Computed values

LAK predicts that a two-dimensional structure of Pt2S2SeSnTe3 has a mixing enthalpy ΔH_mix with respect to SnPt2S2Se4 and SnPt2S2Te4 in the same 2D structure of 4.428 meV/atom. PBE+D3(BJ) predicts that CGe2O2 (I-4m2) (at a (001) biaxial strain of -0.5%, indices referred to the ordered structure's axes) has a unit-cell parameter a of 3.115 Å and a unit-cell edge length c of 12.59 Å. In experiments on undoped Cl3CsMg (P63/mmc), the band gap is 8.5 eV. vdW-DF2 gives a V(Cs)^× center in hexagonal perovskite Cl3CsMg (30 atoms per supercell) (remark: doubtful: the moment doesn't fit the electron count, so bands are partly filled on this k-mesh) a calculated widest band gap in the vicinity of the Fermi level of 5.165 eV and a calculated electronic gap between occupied and empty levels of 0.000 eV. r²SCAN gives Ba2O6SnTa (Fm-3m) a V/N of 15.1 A^3/atom. GGA-PBEsol gives S substituting for N (next to 3 Nb and 3 Ta) in TaNb2N3 (Cm) (1 in 18) a substitution energy E_sub of 2.34 eV. GGA-PBEsol predicts that a V(C)^× center in C2Co2La (I4/mmm) (25 atoms per supercell) has a mean density of states in a window of roughly ±0.4 eV centred on E_F of 0.478 states/eV per atom. RPBE+D3 predicts that AlGeNa3Se(010) (Ima2) (slab thickness = 6.9 Å) has an electron affinity χ of 1.98 eV. SevenNet-0+D3(BJ) (machine-learned potential) predicts that a two-dimensional structure of gamma-InSe (R3m) (1 layer thick) has a formation energy per atom of -0.44 eV per atom. r²SCAN+D3(BJ) predicts that a two-dimensional structure of MoSTe (R3m) (2-layer) has a cleavage energy E_cl of 0.64 J/m². GGA-PBE predicts that C2GeSi2Sn(010) (Cm) (slab thickness = 3.4 Å) has a VBM depth below vacuum of 4.89 eV. GGA-PBE predicts that an As(P) center (site 1 of 4) in Ga3InP4 (R3m) (1 in every 16 substituted) (remark: doubtful: it includes the strain energy of another functional's geometry) has a substitution energy E_sub of 0.27 eV. LDA predicts that a Ta(W) center (site 1 of 2) in MoS8W3 (P-6m2) (Ta doping level: 16.7%) (remark: doubtful) has a M_tot per cell of 0.052 μ_B and a largest local magnetic moment (spin contribution) of 0.029 μ_B. MACE-MPA-0 (machine-learned potential) predicts that a Bi(Sn) center in O4SiSn (Cmmm) (biaxial ε_∥ = +2% on (001) ≡ {001}_tet, doping level 1/4) has a substitution energy E_sub of 3.07 eV. As measured, Cd3Mg (P63/mmc) has a volume of 21.22 Å³/atom (diffraction). GGA-PBEsol predicts that D019 Cd3Mg has a V/N of 20.5 A^3/atom. PET-OMAD-S (machine-learned potential) predicts that a V(Nb)^× center in AsNbSi (P4/nmm) (pure-element reservoirs, 24-atom supercell) has a formation energy E_f of 3.72 eV. GGA-PBEsol predicts that alpha-O4Sr2V (I4/mmm) has a mean density of states in a window of roughly ±0.2 eV centred on E_F of 0.326 states/eV per atom, a spin polarization around the Fermi energy of 82.58 % and a largest local magnetic moment (spin contribution) of 0.740 μ_B.